First-principles data

Within GFN1-xTB (tight binding), SiGe (space group Imm2) (-1.5% biaxial strain in the (001) plane) is found to have a calculated bandgap of 0.00 eV. As measured, Si0.5Ge0.5 (alloy, amorphous) has an optical gap of 1.45 eV (film, hydrogenated a-Si,Ge:H, about 50 at.% Ge, glow discharge, Tauc plot).

Cd4ZnTe5 (space group Imm2) was studied in GGA-PBE, where its min. optical phonon freq. at Γ (imag. as negative) equals 30.32 cm⁻¹.

Within GGA-PBE, Sc2InB3N6 (space group Amm2) is found to have a density of states within about 0.4 eV of the Fermi energy of 0.179 states/eV per atom.

Within CHGNet 0.3.0 (machine-learned potential), GaBAs2 (space group R3m) (-1% biaxial strain in the (10-10) plane) (remark: without LO-TO splitting) is found to have an ω_max(Γ) of 476 cm⁻¹.

A two-dimensional crystal of Zr2Mo2Te3Se5 was studied in GGA-PBE, where its density of states within about 0.2 eV of the Fermi energy equals 0.752 states/eV per atom.

Within rev-vdW-DF2, Rb4PtPdF12 (space group R-3m) (-0.8% biaxial strain in the (0001) plane) is found to have an average volume per atom of 17.3 Å3/atom.

Hf2ZrSnS8 (space group R3m) was studied in SevenNet-l3i5 (machine-learned potential), where its min. optical phonon freq. at Γ (imag. as negative) equals 28.69 cm⁻¹.

Within LDA, SiC (space group P3m1) is found to have an average volume per atom of 10.5 Å3/atom. Measurements on SiC (R3m) find a volume of 10.33 Å³/atom (diffraction).

Within GGA-PBEsol, ZrV4C3 (space group P6_3/mmc) (at 5 GPa) is found to have an average volume per atom of 10.8 Å3/atom.

Ir2Cu (space group I4/mmm) was studied in GGA-PBE, where its ΔH_f equals 0.11 eV per atom.

In2Ga3AlN6 (space group P3m1) was studied in r²SCAN+rVV10, where its CBM effective mass equals 0.15 mₑ.

ScTaIn2As2 (space group F222) (+2.25% biaxial strain in the (001) plane) was studied in SevenNet-l3i5 (machine-learned potential), where its strain energy E_s equals 8.867 meV atom⁻¹ and its mean in-plane stress (negative in compression) equals 3.100 GPa.

Ga2PAs (space group P3m1) was studied in MACE-MPA-0+D3(BJ) (machine-learned potential), where its min. optical phonon freq. at Γ (imag. as negative) equals 78.42 cm⁻¹.

IrPt (space group R-3m) was studied in r²SCAN (remark: without LO-TO splitting), where its ω_max(Γ) equals 199 cm⁻¹.

Si-I was studied in HSE06, where its calculated lowest direct band-gap energy E_dir equals 3.369 eV. Experiment gives it a smallest direct gap of 3.4 eV (298 K, at Γ).

MnHg2S3 (space group I-4m2) was studied in optB86b-vdW, where its calculated bandgap equals 0.00 eV.